tetragonal Fr2AsIBr4 in I4mm by PET-MAD-S 1.6 (machine-learned potential) → incompressibility 12 GPa
MgLa2SiO6 in C2/m by r2SCAN meta-GGA → formation energy from the elements -3.44 eV per atom
tetragonal BaMn2Bi2 in I4/mmm by BEEF-vdW → largest local magnetic moment (spin contribution) 3.971 Bohr magnetons [measured: ordered moment 3.83 μB (ThCr2Si2-type, single crystal, for Mn, 4 K, single-crystal neutron diffraction)]
cubic Sm2Rh6BC in Fm-3m by PBEsol+U (remark: doubtful: the cells may be in different spin or electronic states, so their differences needn't come from the stated change) → D(E) averaged from about 0.4 eV below to about 0.4 eV above E_F 1.342 states/eV per atom, DOS spin polarization near E_F 63.81 %, largest local magnetic moment (spin contribution) 5.346 Bohr magnetons, mixing enthalpy with respect to Pm-3m SmRh3C and Pm-3m SmRh3B 16.80 meV per atom
tetragonal LaZn2HgSi in I4mm by DFT (PBEsol) → D(E) averaged from about 0.2 eV below to about 0.2 eV above E_F 0.247 states/eV per atom
CuAl4Si in R-3m, on the lattice of PtAl4Si by HSE03 → computed E_g 0.00 eV
trigonal BaSr2ZnSi2O8 in P-3m1, biaxially strained by -2.25% in the (11-20) plane by TM → E_strained − E_unstrained 11.69 meV per atom, average of the two in-plane principal stresses (tension taken as positive) -6.097 GPa
tetragonal YZrO2 in P4/mmm by r2SCAN meta-GGA → computed E_g 0.00 eV
Mg2GeS4 in Fd-3m by DFT (PBEsol) → frequency of the lowest Γ-point optical mode (negative values denote imaginary frequencies) 98.38 cm-1
Sr2AuSb in Amm2 by HSE06 hybrid DFT (remark: doubtful: it includes the strain energy of another functional's geometry) → formation energy from the elements -0.94 eV per atom
W2Co6Al3Cu in I4mm by DFT (PBEsol) → formation energy from the elements -0.27 eV per atom
tetragonal Al4PAs2Sb in P-4m2 by DFT (PBEsol) (remark: doubtful) → hole effective mass (harmonic mean over directions) 0.250 m0
PbZn4S4Te in R3m by MACE-MPA-0 (machine-learned potential) (remark: without LO-TO splitting) → highest optical phonon frequency at Γ 294 cm-1
cubic Hf3As4 in I-43d by PET-OMat-S (machine-learned potential) (remark: without LO-TO splitting) → highest optical phonon frequency at Γ 197 cm-1
cubic Zr3Te in Pm-3n by PET-OMAD-S (machine-learned potential) (remark: without LO-TO splitting) → highest optical phonon frequency at Γ 219 cm-1
orthorhombic HgZn3SeTe3 in Pmm2, [100], [010] shear strain component = +3.38% by HSE06 hybrid DFT → computed minimum direct band gap 1.200 eV, E_strained − E_unstrained 1.487 meV per atom, stress in shear 0.488 GPa